Computed values

When cubic Ge3N4 in I-43d is calculated with PBE0@PBE, the calculated bandgap energy is 4.19 eV. We ran optB88-vdW on cubic PtHgSi in F-43m and found that its average DOS within approximately ±0.2 eV of the Fermi level is 0.462 states/eV per atom and its ⟨vF⟩ is 8.378 10⁵ m/s. When SiGe in R-3m (-1% biaxial strain in the (11-20) plane) is calculated with Tersoff (force field), the lowest optical phonon frequency at Γ (imaginary shown as negative) is 123.5 cm⁻¹. We ran SevenNet-0 (machine-learned potential) on rhombohedral ScLu2AlO6 in R3 and found that its lowest optical phonon frequency at Γ (imaginary shown as negative) is 125.0 cm⁻¹. We ran DFT-LDA on an atomically thin sheet of WTiTe4 and found that its average DOS within approximately ±0.2 eV of the Fermi level is 0.711 states/eV per atom. We ran PET-OMAD-S (machine-learned potential) on β-MoSi2 in P6222 (remark: without LO-TO splitting) and found that its highest-frequency Γ mode without LO–TO splitting is 403 cm⁻¹. Measurements on MoSi2 (I4/mmm) find a highest zone-centre phonon of 440 cm⁻¹ (Raman scattering). We ran PW91 on tetragonal PbBi in P4/mmm and found that its average DOS within approximately ±0.2 eV of the Fermi level is 0.537 states/eV per atom. When tetragonal CrMoC2 in P4/mmm (constrained to the CrTaC2 lattice) is calculated with revPBE, the average DOS within approximately ±0.2 eV of the Fermi level is 0.458 states/eV per atom, the ⟨vF⟩ is 3.907 10⁵ m/s, the spin polarisation near the Fermi level is -2.70 %, the Hill-averaged shear modulus GH is 132.5 GPa, the isotropic Young's modulus in the Voigt–Reuss–Hill (VRH) scheme is 329.8 GPa and the elastic stiffness constant C11 is 409.1 GPa.